DFT results

formula	space group	case	theory	result	measured
PbFeO(BO3)	Pnma	-	HSE06+D3	calculated energy band gap 3.52 eV	-
SbSeI	Pnma	on the r2SCAN+rVV10 structure	QSGW with the vertex	calculated energy band gap 2.22 eV	band gap 1.71 eV
AlB2-type HoB2	-	-	BLYP	E_form -0.54 eV per atom	-
L12 HfRh3	-	-	DFT-LDA	longitudinal elastic wave velocity 5.64 km/s; speed of sound (shear) 3.11 km/s; θD 420 K	Debye temperature 400 K (Cu3Au type, calorimetric, annealed 3 h at 1700 °C, low-temperature specific heat)